Simulation summary

K$_{2}$InH$_{5}$ (P4/mmm)
functional: evGW@r2SCAN
calculated lowest direct bandgap: 4.281 eV

BaHfP$_{2}$O$_{8}$ (C2/m), uniaxially strained by +1.5% along [001], zero transverse strain
functional: LDA
calculated lowest direct bandgap: 4.836 eV

SeOF$_{2}$ (P1), P = 2 GPa
functional: LMBJ
calculated lowest direct bandgap: 5.191 eV

GaAl2N3 (P63mc), at 12 GPa
functional: r2SCAN
calculated lowest direct bandgap: 4.154 eV
experimental value: GaAl2N3 (alloy, P63mc): band gap 4.87 eV (film, optical transmittance and reflectance)